RPBE gives Fe2Ge3 (space group P-4c2) a lattice parameter a of 5.594 Å and a c lattice constant of 9.077 Å. When Fe2Ge3 (P-4c2) is measured, a = 5.599, c = 8.953 Å (single crystal, 298 K, single-crystal X-ray diffraction).
PBE+U gives Cr2(SO4)3 (space group R-3) a lattice parameter a of 8.254 Å and a c lattice constant of 22.370 Å. Experimentally, it has a = 8.132, c = 21.943 Å (hexagonal).